Computed values

Formula & Symmetry & Case & Method & Remark & Result & measured \\
\hline
HfSnO4 (hafnium tin oxide) & I4_1/amd & - & PET-OMat-S (machine-learned potential) & - & volume 13.2 Å³ per atom & - \\
Cr2AlTaSe6 (chromium aluminum tantalum selenide) & R3 & - & rSCAN & - & magnetic moment 0.41 μB per atom & - \\
ZrNiSi2 (zirconium nickel silicide) & Pmn2_1 & +1.6% biaxial strain in the (001) plane & LDA & - & density of states within about 0.2 eV of the Fermi level 0.265 states/eV per atom; energy relative to the unstrained cell 6.922 meV/atom; mean in-plane stress, positive in tension 5.051 GPa & - \\
BiI (bismuth iodide) & Fm-3m & - & PBE+D3(BJ) & - & volume 36.5 Å³ per atom & BiI (C2/m): volume = 39.31 Å³/atom (diffraction) \\
ordered Hf0.5Zr0.5O2 & P-4m2 & +2% biaxial strain in the (001) plane & PBE & - & volume 11.8 Å³ per atom & - \\
Zn2SeTe & P3m1 & at 2 GPa & PBEsol & - & calculated smallest direct gap 0.529 eV & ZnSe0.5Te0.5 (alloy, F-43m) at ambient pressure: band gap = 2.3 eV \\
Ta3Mo5 & Pmmm & - & PET-MAD-S 1.6 (machine-learned potential) & - & formation energy -0.11 eV per atom & - \\
Ca2TiSnO6 (calcium titanium tin oxide) & P4/mmm & - & HSE06 & - & calculated smallest direct gap 3.988 eV & - \\
LiNiO6Cl & P312 & +2% biaxial strain in the (11-20) plane & PBE & - & volume 10.3 Å³ per atom & - \\
K2TaNbO6 (potassium tantalum niobium oxide) & Pm & - & LDA & doubtful: it includes the strain energy of another functional's geometry & formation energy -3.06 eV per atom & - \\
Mg3Zn4O7 (magnesium zinc oxide) & R3m & - & MACE-MPA-0 (machine-learned potential) & - & formation energy -2.07 eV per atom & - \\
wurtzite MgTe & P63mc & +0.5% biaxial strain in the (0001) plane & PBE & without LO-TO splitting & highest zone-center phonon 251 cm⁻¹ & - \\